ordered In0.6Al0.4P0.6Sb0.4 (Imm2, no. 44) by HSE06 -> computed lowest direct bandgap 1.158 eV
calcium tungstate (I4_1/a, no. 88) by evGW0@r2SCAN -> computed lowest direct bandgap 6.634 eV
C12H14Ru (P2_12_12_1, no. 19), pressure: 3 GPa by MS1 -> computed lowest direct bandgap 3.348 eV
Cd4PbS3Se2 (R3m, no. 160) by TASK -> computed lowest direct bandgap 2.029 eV
OsO4 (I-42m) by LDA+SOC -> computed lowest direct bandgap 3.450 eV
Al2MgSiO6 (R3, no. 146) by HSE06 -> computed lowest direct bandgap 8.028 eV, hole effective mass (harmonic mean over directions) 2.251 m_0
Cd3SSe2 (P3m1, no. 156) by evGW0@r2SCAN -> computed lowest direct bandgap 1.571 eV
β-quartz silica by HSE06@PBE -> computed lowest direct bandgap 7.638 eV; vs experiment: SiO2 (P42/mnm): optical gap 8.75 eV (single crystal, 290 K, optical absorption threshold)
ordered Mg0.25Hg0.25Zn0.5Te (Amm2, no. 38), +2% biaxial strain parallel to (010) by mBJ -> computed lowest direct bandgap 1.159 eV
lithium bismuth oxide (Li3BiO4) (I-43m, no. 217) by DD-RSH-CAM -> computed lowest direct bandgap 4.496 eV
zirconium palladium indium arsenide (Zr2Pd2InAs) (I-42d, no. 122) by WC -> computed lowest direct bandgap 0.501 eV
ScGeSbSe4 (R3m, no. 160) by SCAN -> computed lowest direct bandgap 0.325 eV
K4NiPtSe4 (Cm) by GW (G₀W₀@r2SCAN) -> computed lowest direct bandgap 1.966 eV
AlSCl (R3m, no. 160), +1.6% uniaxial deformation along [11-20] by DD-r2SCANH -> computed lowest direct bandgap 6.306 eV, median ħω of optical transitions 10.64 eV
Bi2GeN2O2 (P-3m1) by mTASK -> computed lowest direct bandgap 2.150 eV
silver gold sulfide (AgAuS) (Ima2, no. 46) by rev-vdW-DF2 -> computed lowest direct bandgap 0.968 eV
lead oxalate (C2/c, no. 15), +1.6% biaxial strain parallel to (010) by sX-LDA -> computed lowest direct bandgap 4.207 eV
lithium tantalate (R-3c, no. 167) by evGW0@r2SCAN -> computed lowest direct bandgap 5.045 eV; vs experiment: LiTaO3 (R3c): smallest direct gap 4.9 eV (298 K)
Ag3PO4 (P-43n), +0.8% uniaxial strain along [001] by HSE06 -> computed lowest direct bandgap 1.910 eV, median ħω of optical transitions 10.60 eV, strain energy per atom 0.111 meV atom⁻¹, longitudinal stress in uniaxial tension (+) or compression (−) 0.408 GPa
rubidium vanadium nitride (RbVN2) (Fd-3m, no. 227) by HSE03 -> computed lowest direct bandgap 1.116 eV
ScTlTe3 (Cmc21), on the lattice of ScInTe3 by r2SCAN+rVV10 (remark: doubtful: the gap is so narrow that the bands may be crossed or inverted) -> computed lowest direct bandgap 0.201 eV
hexagonal lithium peroxide by HSE06 -> computed lowest direct bandgap 4.623 eV, hole effective mass (harmonic mean over directions) 3.062 m_0, median ħω of optical transitions 12.86 eV; vs experiment: optical gap 3.0 eV (powder, 295 K, UV/Vis diffuse reflectance)
ordered Sr2Zn0.5Cd0.5Si2OS6 (P-4, no. 81) by r2SCAN -> computed lowest direct bandgap 3.840 eV
magnesium palladium oxide (MgPdO3) (P6_3/mmc, no. 194) by r2SCANh -> computed lowest direct bandgap 2.788 eV
KHS (Pmc21) by HSE06 -> computed lowest direct bandgap 4.142 eV
YLiPo2 (R-3m, no. 166) by HSE06 -> computed lowest direct bandgap 2.523 eV
GePtS3Se (Pm, no. 6) by MN12-SX -> computed lowest direct bandgap 1.597 eV
cesium gold hydride (Cs2AuH5) (I4mm, no. 107), -3% biaxial strain parallel to (001) by HSE03 -> computed lowest direct bandgap 2.046 eV, hole effective mass (harmonic mean over directions) 1.332 m_0
C6H12 (P2_1/c, no. 14), pressure: 3 GPa by HSE06+D3 -> computed lowest direct bandgap 8.640 eV
C6H11NO5 (P1), at 1 GPa by DD-PBE0 -> computed lowest direct bandgap 8.948 eV
calcium orthovanadate (C2/m, no. 12), -2.25% [010] uniaxial strain, lateral dimensions fixed by GW (G₀W₀@r2SCAN) -> computed lowest direct bandgap 6.030 eV; vs experiment: unstrained Ca3V2O8 (R3c): optical gap 3.55 eV (powder, UV-vis diffuse reflectance onset)
YHCl2 (P63/mmc), +1% uniaxial strain along [1-100] by GLLB-SC -> computed lowest direct bandgap 6.938 eV